With LDA, we obtain for BiK$_{6}$As (P4/mmm) a Hill shear modulus of 9.69 GPa, a polycrystalline Young's modulus (Hill) of 24.71 GPa, an elastic stiffness c11 of 37.86 GPa, an elastic stiffness c12 of 1.31 GPa and an elastic stiffness c13 of 15.89 GPa.

With PET-OMat-S+D3(BJ) (machine-learned potential), we obtain for SnPtS2Se2 (Pm) a Hill shear modulus of 29.99 GPa, a polycrystalline Young's modulus (Hill) of 75.46 GPa and an isotropic Poisson ratio (VRH) of 0.258.

Calculations on BaMnSbBi (I4/mmm) with PBE yield a Hill shear modulus of 23.25 GPa, a polycrystalline Young's modulus (Hill) of 57.43 GPa, a maximum spin magnetic moment on a single atom of 3.832 μ_B, an isotropic Poisson ratio (VRH) of 0.235, a polycrystalline longitudinal sound velocity of 3.130 km s⁻¹ and an aggregate shear-wave velocity V$_{S}$ of 1.842 km s⁻¹.

Calculations on Ru2GeSi (Pmn21) with PET-OMat-S (machine-learned potential) yield a Hill shear modulus of 91.17 GPa and a polycrystalline Young's modulus (Hill) of 236.7 GPa.

Calculations on WGeO$_{4}$ (Pmn2$_{1}$) with CHGNet 0.3.0 (machine-learned potential) (remark: doubtful: it relaxed to a cell whose proportions differ from the given one's by over 8%) yield a Hill shear modulus of 51.16 GPa, a polycrystalline Young's modulus (Hill) of 138.2 GPa, an isotropic Poisson ratio (VRH) of 0.350, a polycrystalline longitudinal sound velocity of 5.278 km s⁻¹, an aggregate shear-wave velocity V$_{S}$ of 2.533 km s⁻¹ and a θ$_{D}$ from elastic constants of 379.9 K.

As measured, ZnS (P63mc) has a shear modulus of 33.3 GPa (single crystal), a Young's modulus of 87.3 GPa (single crystal), a C11 of 122 GPa (single crystal, ultrasonic), a C12 of 59 GPa (single crystal, ultrasonic) and a C13 of 45 GPa (single crystal, ultrasonic). With PBEsol, we obtain for wurtzite zinc sulfide a Hill shear modulus of 33.87 GPa, a polycrystalline Young's modulus (Hill) of 89.02 GPa, an elastic stiffness c11 of 128.2 GPa, an elastic stiffness c12 of 61.93 GPa and an elastic stiffness c13 of 47.08 GPa.

With PET-OMAD-S (machine-learned potential), we obtain for NbTaN (P3m1) a Hill shear modulus of 87.17 GPa, a polycrystalline Young's modulus (Hill) of 233.9 GPa, an elastic stiffness c11 of 382.2 GPa, an elastic stiffness c12 of 152.2 GPa, an elastic stiffness c13 of 190.7 GPa and an elastic stiffness c33 of 392.6 GPa.

With PET-OMat-S (machine-learned potential), we obtain for CuAu-ordered Ga$_{2}$PAs (P-4m2) a Hill shear modulus of 42.43 GPa, a polycrystalline Young's modulus (Hill) of 104.7 GPa, an elastic stiffness c11 of 129.5 GPa, an elastic stiffness c12 of 21.05 GPa, an elastic stiffness c13 of 45.54 GPa and an elastic stiffness c33 of 106.6 GPa.

Calculations on InScN$_{2}$ (R-3m) with rev-vdW-DF2 yield a Hill shear modulus of 105.7 GPa, a polycrystalline Young's modulus (Hill) of 266.2 GPa, an elastic stiffness c11 of 367.8 GPa, an elastic stiffness c12 of 106.2 GPa and an elastic stiffness c13 of 93.54 GPa.

Experiment gives HfO2 (P21/c) a shear modulus of 109.2 GPa (powder, sonic resonance at room temperature). Experiment gives HfO2 (monoclinic, P21/c) a Young's modulus of 240 GPa (298 K). Experiment gives HfO2 (phase not stated) a Poisson's ratio of 0.2. With SevenNet-0 (machine-learned potential), we obtain for c-hafnium oxide a Hill shear modulus of 105.7 GPa, a polycrystalline Young's modulus (Hill) of 276.3 GPa, an elastic stiffness c11 of 481.9 GPa, an elastic stiffness c12 of 117.2 GPa, an elastic stiffness c44 of 72.17 GPa and an isotropic Poisson ratio (VRH) of 0.307.

With Stillinger-Weber (force field), we obtain for Hg$_{5}$Cd$_{3}$S$_{8}$ (P3m1) a Hill shear modulus of 29.94 GPa, a polycrystalline Young's modulus (Hill) of 77.97 GPa, an elastic stiffness c11 of 107.9 GPa, an elastic stiffness c12 of 46.13 GPa, an elastic stiffness c13 of 42.39 GPa and an elastic stiffness c33 of 113.4 GPa.

Calculations on CoPd$_{2}$PtSi$_{4}$ (Pm) with SevenNet-l3i5 (machine-learned potential) yield a Hill shear modulus of 41.44 GPa, a polycrystalline Young's modulus (Hill) of 114.8 GPa, an isotropic Poisson ratio (VRH) of 0.385, a polycrystalline longitudinal sound velocity of 5.129 km s⁻¹, an aggregate shear-wave velocity V$_{S}$ of 2.219 km s⁻¹ and a θ$_{D}$ from elastic constants of 307.6 K.